At the r²SCAN+D3 level, Al<sub>2</sub>Mg<sub>3</sub>Si<sub>3</sub>O<sub>12</sub> (Ia-3d) shows a bulk modulus of 180 GPa. Experiment gives it a bulk modulus of 171 GPa (pyrope, static compression XRD).
At the B3LYP level, Fe<sub>2</sub>SrAs<sub>2</sub> (I4/mmm) shows a calculated band gap of 0.92 eV.
At the LAK level, RbAuCl4 (C2/c) shows a volume of 28.8 Å³ per atom. Measurements on RbAuCl4 (C2/c) find a volume of 29.33 Å³/atom (diffraction).
According to optB86b-vdW, cubic CoKF<sub>3</sub> has a spin moment of Co of 2.47 μB. In experiments on it, the ordered moment is 3.33 μB (powder, for Co, neutron diffraction).
At the revTPSS level, AuI (P4<sub>2</sub>/ncm) shows a formation energy of 0.07 eV per atom. Experiment gives it a formation enthalpy of 0 eV/atom (powder, 298.15 K, evaluated thermochemical table).
At the revPBE level, In<sub>2</sub>Ba<sub>2</sub>Se<sub>5</sub> (Pbca) shows a formation energy of -1.24 eV per atom.
At the PBE0 level, C40 VSi<sub>2</sub> shows a lattice constant a of 4.513 Å and a lattice constant c of 6.294 Å. As measured, it has a = 4.572, c = 6.373 Å (C40).
According to rVV10, hexagonal Fe<sub>2</sub>P has a spin moment of Fe of 2.14 μB. In experiments on it, the ordered moment is 1.7 μB (single crystal, for Fe, 77 K, polarized neutron diffraction at liquid-nitrogen temperature).
At the SCAN level, Li<sub>2</sub>B<sub>4</sub>O<sub>7</sub> (I4<sub>1</sub>cd) shows a formation energy of -2.62 eV per atom. In the lab, Li2B4O7 (I41cd) shows a formation enthalpy of -3377 kJ/mol, or -2.692 eV/atom (tetragonal).
At the vdW-DF-cx level, L12 Ni<sub>3</sub>Fe (Pm-3m) shows an elastic constant C33 of 310 GPa, an elastic constant C44 of 145 GPa and an elastic constant C66 of 145 GPa. In experiments on Ni3Fe (Pm-3m), the C44 is 123 GPa (rectangular parallelepiped resonance).
At the r²SCAN+D3 level, fcc Ir (Fm-3m) shows a magnetic moment of 0.00 μB per atom.
According to r²SCAN0, orthorhombic perovskite NbAgO<sub>3</sub> (Pbcm) has a lattice constant a of 5.546 Å, a lattice constant b of 5.613 Å and a lattice constant c of 15.505 Å. Experimentally, it has a = 5.547, b = 5.604, c = 15.642 Å (polycrystal, 295 K, on the paper's own axes).
According to B3LYP, Reuss's bound, as under hydrostatic pressure, ZnBaF<sub>4</sub> (Cmc2<sub>1</sub>) has a bulk modulus of 56 GPa.
According to vdW-DF2, MnI<sub>2</sub> (P-3m1) has a formation energy of -0.50 eV per atom. As measured, it has a formation enthalpy of -58 kcal/mol (298 K).
According to BLYP, SrB<sub>6</sub> (Pm-3m) has a volume of 10.7 Å³ per atom.
According to r²SCAN+D3, A15 Mo3Ga (Pm-3n) has a lattice constant a of 4.917 Å. When it is measured, a = 4.943 Å (β-W type).